DFT results

r2SCAN+D4 gives Zn3Cd4BeSe8 (space group Pm, no. 6) a directional harmonic mean hole mass ⟨1/m_h*⟩⁻¹ of 0.368 m_0.
PBE gives Li6NCl3 (space group I4/m, no. 87) (remark: doubtful) a directional harmonic mean hole mass ⟨1/m_h*⟩⁻¹ of 3.259 m_0.
WC predicts that Tl5Cl4I (space group P4/mmm, no. 123) has a directional harmonic mean hole mass ⟨1/m_h*⟩⁻¹ of 0.775 m_0.
PBE predicts that Ti3ZrSr4O12 (space group Pmmm, no. 47) (pressure: 6 GPa) has a directional harmonic mean hole mass ⟨1/m_h*⟩⁻¹ of 1.236 m_0.
GLLB-SC gives CdP2 (space group I4122, no. 98) a directional harmonic mean hole mass ⟨1/m_h*⟩⁻¹ of 0.544 m_0.
PBE predicts that Cd4HgZnS6 (space group Cm) (at 3 GPa) has a directional harmonic mean hole mass ⟨1/m_h*⟩⁻¹ of 0.270 m_0.
rSCAN predicts that Al2PAs (space group R3m, no. 160) has a directional harmonic mean hole mass ⟨1/m_h*⟩⁻¹ of 0.304 m_0.
LDA predicts that a 2D form of ZrHf2S2Se4 (uniaxially strained in-plane by +0.75%, normal to a shortest lattice vector) has a directional harmonic mean hole mass ⟨1/m_h*⟩⁻¹ of 0.193 m_0.
PBEsol predicts that PbSe2O5 (space group P21/c) (-1.5% uniaxial strain along [010], other dimensions held) has a directional harmonic mean hole mass ⟨1/m_h*⟩⁻¹ of 1.443 m_0, an E(ε) − E(0) of 1.148 meV/atom and a uniaxial stress σ (positive in tension) of -1.232 GPa.
PBEsol predicts that Y2LuLaO6 (space group Pm, no. 6) (-1% uniaxial deformation along [010]) (remark: doubtful) has a directional harmonic mean hole mass ⟨1/m_h*⟩⁻¹ of 1.079 m_0.
PBEsol gives NbNaSe2 (space group P63/mmc, no. 194) ((0001)-plane biaxial strain: -2.4%) a directional harmonic mean hole mass ⟨1/m_h*⟩⁻¹ of 0.620 m_0, an E(ε) − E(0) of 12.32 meV/atom and an average in-plane stress (tensile positive) of -4.046 GPa.
r2SCAN gives AgBa2Sb (space group Fm-3m, no. 225) ((110)-plane biaxial strain: +1%) (remark: doubtful) a directional harmonic mean hole mass ⟨1/m_h*⟩⁻¹ of 0.205 m_0.
optB88-vdW predicts that a sheet of Al2SeS (+2% biaxial strain in its plane) has a directional harmonic mean hole mass ⟨1/m_h*⟩⁻¹ of 2.658 m_0, an E(ε) − E(0) of 7.122 meV/atom and an avg. in-plane σ_2D (tension > 0) of 1.804 N/m.
PBEsol gives InSc5N6 (space group C2/m, no. 12) a directional harmonic mean hole mass ⟨1/m_h*⟩⁻¹ of 0.496 m_0.
r2SCAN+rVV10 gives rock-salt CsF (pressure: 4 GPa) a directional harmonic mean hole mass ⟨1/m_h*⟩⁻¹ of 1.523 m_0.
SCAN predicts that antifluorite CoLi6O4 has a directional harmonic mean hole mass ⟨1/m_h*⟩⁻¹ of 3.734 m_0 and a maximum local spin moment of 2.584 μ_B.
PBE+D3(BJ) gives WSe3 (space group P4/ncc) a directional harmonic mean hole mass ⟨1/m_h*⟩⁻¹ of 0.629 m_0 and an E − E(P-421m) of -153.6 meV/atom.
PBEsol gives MnO (space group R-3m, no. 166) (+2% uniaxial deformation along [11-20]) a directional harmonic mean hole mass ⟨1/m_h*⟩⁻¹ of 0.696 m_0, a maximum local spin moment of 4.263 μ_B, an E(ε) − E(0) of 1.905 meV/atom and a uniaxial stress σ (positive in tension) of 3.008 GPa. As measured, unstrained MnO (R-3m) has an ordered moment of 4.61 μB (for Mn, 2 K, neutron powder diffraction).
r2SCAN predicts that Al4P2AsSb (space group Pmm2, no. 25) ((010)-plane biaxial strain: -3%) (remark: doubtful) has a directional harmonic mean hole mass ⟨1/m_h*⟩⁻¹ of 0.360 m_0.
PBEsol predicts that Rb4PdPtC4 (space group C2/m) (+3% shear strain between [010] and [100]) (remark: doubtful) has a directional harmonic mean hole mass ⟨1/m_h*⟩⁻¹ of 0.526 m_0.
r2SCAN+D3(BJ) predicts that ScB6N7 (space group Fmm2, no. 42) has a directional harmonic mean hole mass ⟨1/m_h*⟩⁻¹ of 1.046 m_0.
LAK gives Pt2CsS3 (space group R-3m, no. 166) a directional harmonic mean hole mass ⟨1/m_h*⟩⁻¹ of 1.392 m_0.
PBEsol gives Sn2SiGeO8 (space group Pmmm, no. 47) a directional harmonic mean hole mass ⟨1/m_h*⟩⁻¹ of 1.409 m_0 and an energy relative to the ordered Imm2 structure of 19.34 meV/atom.
GLLB-SC predicts that a 2D form of MoWTe4 (biaxial in-plane strain ε = +1.6%) has a directional harmonic mean hole mass ⟨1/m_h*⟩⁻¹ of 0.459 m_0.
PBEsol gives Y2ScAlO6 (space group P-6m2) (at 3 GPa) a directional harmonic mean hole mass ⟨1/m_h*⟩⁻¹ of 1.381 m_0.
AM05 predicts that HgLiNaTe2 (space group P-4m2, no. 115) has a directional harmonic mean hole mass ⟨1/m_h*⟩⁻¹ of 0.216 m_0, a Voigt–Reuss–Hill shear modulus of 10.68 GPa, an isotropic Young's modulus in the Voigt–Reuss–Hill (VRH) scheme of 28.97 GPa, a c11 of 50.56 GPa and a c12 of 21.89 GPa.
PBE+U predicts that BNbO4 (space group Cmmm, no. 65) has a directional harmonic mean hole mass ⟨1/m_h*⟩⁻¹ of 0.558 m_0.
PBE gives Nb2O5 (space group I4/mmm, no. 139) (remark: doubtful) a directional harmonic mean hole mass ⟨1/m_h*⟩⁻¹ of 1.463 m_0.
PBEsol gives Al2YSc3O9 (space group P3m1) a directional harmonic mean hole mass ⟨1/m_h*⟩⁻¹ of 2.136 m_0.
PBE+D3 predicts that BiAgF4 (space group R-3m, no. 166) (lattice parameters set to NaBiF4 values) (remark: doubtful) has a directional harmonic mean hole mass ⟨1/m_h*⟩⁻¹ of 3.606 m_0.
revPBE+D3(BJ) predicts that GaInCu2O4 (space group P2/m, no. 10) (-1% uniaxial deformation along [100]) (remark: doubtful: the gap is so narrow that the bands may be inverted) has a directional harmonic mean hole mass ⟨1/m_h*⟩⁻¹ of 1.087 m_0.
r2SCAN gives Ge2STe (space group Cm, no. 8) ((001)-plane biaxial strain: +2%) (remark: doubtful: the gap is so narrow that the bands may be inverted) a directional harmonic mean hole mass ⟨1/m_h*⟩⁻¹ of 0.305 m_0.